AgBi(SeO4)2 (I-4) by DFT-r2SCAN -> mean atomic volume 12.8 A^3/atom
orthorhombic CaIn6Bi (Cmmm, no. 65) by DFT-r2SCAN -> mean atomic volume 27.6 A^3/atom
monoclinic K2CeAlSi4O12 (C2/c, no. 15) by r2SCAN+U -> mean atomic volume 15.4 A^3/atom
tetragonal TiNbSn2Sb2 (P4mm, no. 99) by DFT-r2SCAN -> mean atomic volume 21.9 A^3/atom
orthorhombic CoNi14Pt (Amm2, no. 38) by DFT-r2SCAN -> mean atomic volume 10.9 A^3/atom
tetragonal Ta4CuGe (P4/mcc, no. 124) by DFT-r2SCAN -> mean atomic volume 16.3 A^3/atom
triclinic AuInTe2 (P-1, no. 2) by r2SCAN+rVV10 -> mean atomic volume 31.8 A^3/atom
trigonal KCaRuCl6 (P-31c, no. 163) by r2SCAN+rVV10 -> mean atomic volume 27.8 A^3/atom
monoclinic Sr5InS6 (C2/m, no. 12) by r2SCAN+rVV10 -> mean atomic volume 26.6 A^3/atom
monoclinic C17H16HgO2S2 (P2_1, no. 4) by r2SCAN+rVV10 -> mean atomic volume 10.2 A^3/atom
orthorhombic V6FeAl (Amm2, no. 38) by DFT-r2SCAN -> mean atomic volume 13.2 A^3/atom
monoclinic Ta2WTe6 (C2/m, no. 12) by r2SCAN+rVV10 -> mean atomic volume 26.5 A^3/atom
hexagonal CaLaAg (P-62m, no. 189) by DFT-r2SCAN -> mean atomic volume 31.2 A^3/atom
Na4PaPu3S8 (R-3m) by DFT-r2SCAN -> mean atomic volume 23.9 A^3/atom
cubic Nb6CoRu (Pm-3, no. 200) by DFT-r2SCAN -> mean atomic volume 16.7 A^3/atom
tetragonal Li4AuTl3 (P4/mmm, no. 123) by DFT-r2SCAN -> mean atomic volume 19.0 A^3/atom
monoclinic Ca3NiAg (P2_1/m, no. 11) by DFT-r2SCAN -> mean atomic volume 26.9 A^3/atom
hexagonal NbFe6P4 (P-6m2, no. 187) by DFT-r2SCAN -> mean atomic volume 11.7 A^3/atom
hexagonal BaCaAs2 (P-62m, no. 189) by r2SCAN+rVV10 -> mean atomic volume 31.0 A^3/atom
orthorhombic Ag3Sn by DFT-r2SCAN -> mean atomic volume 18.8 A^3/atom [measured: volume 18.49 Å³/atom (diffraction)]
monoclinic KFe2(PO4)2 (P2_1/c, no. 14) by r2SCAN+U -> mean atomic volume 12.6 A^3/atom
orthorhombic Cu5As (Cmme, no. 67) by DFT-r2SCAN -> mean atomic volume 12.3 A^3/atom
orthorhombic VW3Mo4 (Pmmm, no. 47) by DFT-r2SCAN -> mean atomic volume 15.4 A^3/atom
trigonal BaMnSnF6 (P3, no. 143) by r2SCAN+U -> mean atomic volume 15.5 A^3/atom
Mg5Bi (Cmmm) by DFT-r2SCAN -> mean atomic volume 23.6 A^3/atom
monoclinic Bi2(SO4)3 (C2/c, no. 15) by DFT-r2SCAN -> mean atomic volume 17.2 A^3/atom
triclinic C13H11Cl2NO2S (P-1, no. 2) by r2SCAN+rVV10 -> mean atomic volume 10.6 A^3/atom
monoclinic CuMnScSe3 (P2_1/m, no. 11) by DFT-r2SCAN -> mean atomic volume 20.1 A^3/atom
hexagonal Y3Pd2Zn3 (P-62m, no. 189) by DFT-r2SCAN -> mean atomic volume 20.9 A^3/atom
monoclinic K3BaPu2O9 (Cm, no. 8) by DFT-r2SCAN -> mean atomic volume 17.1 A^3/atom
cubic Ir3Ga7 (Im-3m, no. 229) by DFT-r2SCAN -> mean atomic volume 16.9 A^3/atom
triclinic C21H16O2S (P1, no. 1) by r2SCAN+rVV10 -> mean atomic volume 9.8 A^3/atom